DFT results

| Formula | Symmetry | System | Theory | Calculated energy gap [eV] | measured |
|---|---|---|---|---|---|
| BaAg4S3 | R-3m, No. 166 | - | r2SCAN+rVV10 | 0.13 | - |
| TlInCl6 | C2 | - | HSE | 3.61 | - |
| PdGeP | P213 | - | r²SCAN | 0.00 | - |
| Y2BrF5 | P-3, No. 147 | - | GW (G0W0@r2SCAN) | 8.15 | - |
| PbHfO4 | I4_1/a, No. 88 | - | HSE | 2.90 | - |
| PbLaO2Br | Cmcm | - | HSE | 3.80 | - |
| RhGe | P6/mmm | no spin | r²SCAN | 0.00 | RhGe (P213): band gap 0 eV (a metal, no gap) |
| Ba2CeO4 | Pbam, No. 55 | - | HSE | 4.10 | - |
| Pb2MoO5 | C2/m, No. 12 | - | HSE | 3.78 | band gap 4.25 eV (single crystal, optical absorption edge) |
| Rb2CaHf11N16 | C2/m, No. 12 | - | r²SCAN | 2.00 | - |
| CsLiCdS2 | I-4m2, No. 119 | - | GW (G0W0@r2SCAN) | 3.89 | - |
| GeS2 | P4_2/nmc, No. 137 | - | HSE | 2.26 | GeS2 (amorphous): optical gap 3.07 eV |
| Zn4SiTe6 | C222 | - | an optimally tuned hybrid with spin-orbit coupling | 1.85 | - |
| GeS | Pca2_1, No. 29 | - | vdW-DF3-opt2 | 0.94 | GeS (orthorhombic, Pnma): band gap 1.8 eV |
| CeRh2 | Fd-3m | - | GGA-PBE | 0.00 | band gap 0 eV (a metal, no gap) |
| Tl3GaS3 | P2_1/c, No. 14 | - | HSE | 2.18 | - |
| CsLuO2 | P63/mmc | - | HSE | 4.02 | - |
| AuTh2N2H | R3m, No. 160 | - | HSE | 2.09 | - |
| CdI2-type MgCl2 | - | - | DD-RSH-CAM | 8.99 | MgCl2 (R-3m): band gap 7.5 eV (estimated from Cl K X-ray emission and absorption spectra) |
| KPd2TlAl | I4/mmm, No. 139 | - | r2SCAN+rVV10 | 0.00 | - |
| CuThNSe | R-3m, No. 166 | - | HSE | 1.80 | - |
| BiSbBr6 | P312, No. 149 | - | DD-r2SCANH with spin-orbit coupling | 2.68 | - |
| La3CuGaS7 | P6_3, No. 173 | - | r2SCANh | 0.00 | - |
| BePdF4 | C2/c, No. 15 | - | HSE | 3.83 | - |